First-principles data

| formula | symmetry | system | expt. | theory | remark | result |
|---|---|---|---|---|---|---|
| NaTmMo2O8 | P4/nnc | - | - | r2SCAN | - | bulk elastic modulus 64 GPa |
| Mg7HgCd8Te4Se12 | P1, #1 | (12-1) face | - | r2SCAN | - | surface energy 0.4 J m⁻² |
| red ZnP2 | - | - | ZnP2 (P21/c): hole mass 4.27 m_e (along a, exciton reflectivity and transmission spectra) | HSE06 with spin-orbit coupling where it matters, averaged at 300 K, over all directions | - | average hole effective mass (HSE06) 0.61 mₑ |
| Zr7TaO16 | P1, #1 | - | - | r2SCAN | - | E_form -3.6 eV per atom |
| Hf4In2CN | P-3m1, #164 | - | - | r2SCAN | - | net magnetization 0.0 μ_B/atom |
| Bi2AsS2 | P-1, #2 | - | - | HSE06 | - | calculated bandgap energy 1.0 eV |
| CdZn3Se4 | I-42m, #121 | (110) face | - | r2SCAN | - | surface energy 0.4 J m⁻² |
| Zr15WO32 | I-42m | - | - | PBE0 | the magnetic order is undecided | net magnetization 0.0 μ_B/atom |
| Ti3InN | Pm-3m | (100) surface | - | RPBE | - | H adsorption energy (RPBE) -0.50 eV; ΔE_ads(OH) at the RPBE level -1.485 eV; difference in adsorption energy (H minus OH) calculated with the RPBE functional 0.98 eV |
| Th2OsI | R-3m, #166 | - | - | r2SCAN+rVV10 | - | surface energy of the most stable facet and termination 0.17 J m⁻²; WF of the most easily formed facet in its most stable termination 4.64 eV |
| hcp Co | P63/mmc | dilute Hf solute | - | r2SCAN | - | enthalpy of solution of Hf substituting for Co 0.56 eV; solution energy of Hf on the Co site at saturation 1.58 eV; change in supercell volume on replacing one cobalt atom with hafnium 8.9 Å³ |
| Be2SnSiP4 | I-4, #82 | - | - | r2SCAN+rVV10 | - | E_form -0.4 eV per atom |